Computed values

formula & space group & system & theory & remark & result & expt. \\
\hline
L12 VPd3 & - & - & PBEsol & not the ground state; without LO-TO splitting & top zone-centre optical mode 222 cm-1 & - \\
Ba2Sr2Ti2Te7Se & P1 & at 6 GPa & HSE06 & - & computed direct gap E_g,dir 1.100 eV & - \\
WPtCu & P-6m2 & - & r2SCAN & doubtful: the k-mesh, or the interpolation on it, may be too coarse & ab-plane electron-phonon resistivity at room temperature 22.31 micro-ohm cm; phonon-induced electrical resistivity in the c direction at room temperature 13.84 micro-ohm cm; electron-phonon coupling parameter 0.385; electron mean free path (EMFP) at room temperature 7.019 nm & - \\
Al5As3Sb2 & Imm2 & biaxially strained by +2% in the (001) plane & r2SCAN & without LO-TO splitting & top zone-centre optical mode 348 cm-1 & - \\
LaFeGe3 & I4mm & biaxially strained by -1.5% in the (001) plane & HSE06 & - & volume 18.2 Å3/atom & unstrained LaFeGe3 (I4mm): volume 19.01 Å³/atom (295 K, diffraction) \\
Sr2GeSe4 & Ama2 & biaxially strained by -0.75% in the (001) plane & PET-OMAD-S (machine-learned potential) & - & volume 27.9 Å3/atom & unstrained Sr2GeSe4 (Ama2): volume 28.70 Å³/atom (diffraction) \\
ZnSnP2 & P-4m2 & -0.8% biaxial strain in the (001) plane & PET-MAD-S 1.6 (machine-learned potential) & - & isotropic average of the lattice thermal conductivity tensor at room temperature 44.37 W m⁻¹ K⁻¹; lattice contribution to the thermal conductivity normal to the c axis at room temperature 46.04 W m⁻¹ K⁻¹; c-axis phonon thermal conductivity κ_ph at room temperature 41.03 W m⁻¹ K⁻¹; orientation-averaged phonon thermal conductivity at room temperature for isotopically pure material 53.39 W m⁻¹ K⁻¹ & unstrained ZnSnP2 (I-42d): thermal conductivity 4.2 W/(m K) (polycrystal, 300 K, flash thermal diffusivity) \\
Hg2Zn2STe2Se & Pm & - & PBEsol & - & shear modulus (VRH average) 18.39 GPa; Young's modulus (Voigt–Reuss–Hill average) 49.29 GPa; VRH Poisson's ratio 0.340; isotropic aggregate V_P 3.337 km s⁻¹; S-wave velocity of the polycrystalline material 1.641 km s⁻¹; Debye temperature (elastic) 182.2 K & - \\
AgY2 & P4/mmm & using the MgY2 cell parameters & LDA & - & DOS within ~0.2 eV of E_F 1.056 states/eV per atom & - \\
AgNi2Ga & P4/mmm & - & PBEsol & - & DOS within ~0.4 eV of E_F 0.532 states/eV per atom; highest zone-center phonon frequency of the computed cell 273.0 cm-1 & - \\
MgBiO3 & R-3 & +2% biaxial strain in the (10-10) plane & r2SCAN & - & E(ε) − E(0) 8.051 meV/atom; average in-plane stress (tensile positive) 4.693 GPa & - \\
LiYS2 & P-3m1 & - & PBEsol & - & Debye temperature (elastic) 355.8 K & - \\